GeZr2O6 (space group Cm, #8) by BLYP => conduction-band effective mass 0.73 m_0
PdIn2 (space group I4/mcm, #140) by BEEF-vdW (remark: doubtful) => mean density of states in a window of roughly ±0.2 eV centred on E_F 0.408 states/eV per atom
In4Bi3Sb (space group P-43m, #215) by r²SCAN => cell volume per atom 37.7 Å³ per atom
LaAgAl6 (space group P4/mmm, #123) by r²SCAN => mean density of states in a window of roughly ±0.2 eV centred on E_F 0.259 states/eV per atom
Hg2Zn2Se3S (space group C2, #5) by r²SCAN+D3(BJ)-ATM => cell volume per atom 24.7 Å³ per atom
AlSnTe3 (space group P-31m, #162), -1% (0001) biaxial strain by rVV10 => lowest zone-centre optic mode frequency (negative when imaginary) 19.89 cm^-1
NbVRuC (space group P-6m2, #187) by PET-OMAD-S (machine-learned potential) => cell volume per atom 12.3 Å³ per atom
Cd2InBi (space group P4/mmm) by GGA-PBEsol => calculated E_g 0.00 eV
Co4AlIn2Ge (space group Pmmm, #47) by GAM => mean density of states in a window of roughly ±0.2 eV centred on E_F 0.606 states/eV per atom, spin polarization around the Fermi energy -7.01 %, largest atomic spin magnetic moment 0.724 μB
TaNbSi3As (space group Cm, #8) by GGA-PBEsol (remark: without LO-TO splitting) => maximum zone-center phonon frequency (no LO-TO splitting) 381 cm^-1
LiTiPtAl (space group F-43m, #216) by r²SCAN => conduction-band effective mass 0.72 m_0
Al2BAs3 (space group Imm2) by HSE => cell volume per atom 19.5 Å³ per atom
K3TaS4 (space group I-43m, #217) by GGA-PBEsol => lowest zone-centre optic mode frequency (negative when imaginary) 51.07 cm^-1, direction-averaged optical dielectric constant 3.921, directionally averaged long-wavelength refractive index 1.980, refractive index difference n_e − n_o 0.000
Cd2Zn5S5Te2 (space group R3m, #160) by r²SCAN+SOC => E_form -0.76 eV/atom
AgBaOH (space group P4/nmm, #129) by revTPSS (remark: doubtful: it includes the strain energy of another functional's geometry) => E_form -1.08 eV/atom
Mo2RuCu (space group Cmmm) by HSE => lowest zone-centre optic mode frequency (negative when imaginary) 61.03 cm^-1
YAgAl (space group P-62m) by r²SCAN => cell volume per atom 21.3 Å³ per atom
In2Al4P3As3 (space group P3m1), -1% biaxial strain in the (0001) plane by r²SCAN (remark: without LO-TO splitting) => maximum zone-center phonon frequency (no LO-TO splitting) 463 cm^-1
marcasite-type RuSb2 by r²SCAN => E_form -0.28 eV/atom; vs experiment: formation enthalpy -50.4 kJ/mol (give or take 0.016, by direct synthesis calorimetry)
WO2 (space group Fm-3m, #225), +0.5% (001) biaxial strain by GGA-PBEsol => mean density of states in a window of roughly ±0.2 eV centred on E_F 1.393 states/eV per atom, avg. Fermi velocity v_F 2.083 10⁵ m/s, direction-averaged Drude plasma frequency 4.572 eV, bare in-plane plasma frequency ω_p,ab 4.504 eV, c-axis Drude plasma frequency 4.704 eV, ⟨ρλ⟩ (orientational average) 5.737 10⁻¹⁶ Ω m²
CsRbLi2I4 (space group Imm2, #44), -1% (100) biaxial strain by r²SCAN (remark: without LO-TO splitting) => maximum zone-center phonon frequency (no LO-TO splitting) 324 cm^-1
Mg2LaY3 (space group P4/mmm, #123) by r²SCAN => unit cell dimension a 3.784 Å, lattice parameter c 12.73 Å, ρ 4.138 g/cc, average nearest-neighbour interatomic distance 3.356 Å, mean interatomic distance between lanthanum and its 12 nearest neighbouring atoms 3.719 Å, mean interatomic distance between yttrium and its 12 nearest neighbouring atoms 3.543 Å
Mo3Co2Ni (space group P-6m2, #187), constrained to the Mo3Ru2Ni lattice by HSE => mean density of states in a window of roughly ±0.2 eV centred on E_F 0.622 states/eV per atom, spin polarization around the Fermi energy 10.65 %, largest atomic spin magnetic moment 2.051 μB
LuTaSe4 (space group P2/c, #13) by HSE => cell volume per atom 24.5 Å³ per atom
V3Al (space group P4/mmm, #123), -0.8% (100) biaxial strain by HSE => calculated E_g 0.00 eV; vs experiment: unstrained V3Al (A15, Pm-3n): band gap 0 eV (a metal, no gap)
SnGe3O4 (space group P1, #1), +0.75% (001) biaxial strain by DFT-LDA => cell volume per atom 15.5 Å³ per atom
Ir2BiSbP2 (space group P2_1, #4) by r²SCAN => directional harmonic mean hole mass ⟨1/m_h*⟩⁻¹ 0.419 m_0, ω_max(Γ) of the simulation cell 462.6 cm^-1, mixing energy relative to IrSbP and IrBiP in the P21/c structure 8.903 meV per atom
CsAgPo (space group P4/nmm, #129), +3% (001) biaxial strain by CAM-B3LYP+SOC => lowest zone-centre optic mode frequency (negative when imaginary) 26.29 cm^-1
PbTi2SnO6 (space group Amm2, #38) by r²SCAN => E_form -2.52 eV/atom
BaHfSb2 (space group R-3m) by SevenNet-0 (machine-learned potential) => isotropic shear modulus μ (Hill approximation) 15.58 GPa, Young's modulus (Voigt–Reuss–Hill average) 42.35 GPa, elastic constant C11 67.55 GPa, elastic constant C12 33.59 GPa, elastic constant C13 45.17 GPa, elastic constant C33 72.66 GPa
CaCd2PdPt (space group Cmcm, #63), constrained to the CaMg2PdPt lattice by r²SCAN (remark: without LO-TO splitting) => maximum zone-center phonon frequency (no LO-TO splitting) 236 cm^-1
As2SSe2 (space group R-3m, #166), -1.5% (0001) biaxial strain by r²SCAN+D3(BJ) => strain energy 4.594 meV per atom, mean in-plane stress (negative in compression) -2.277 GPa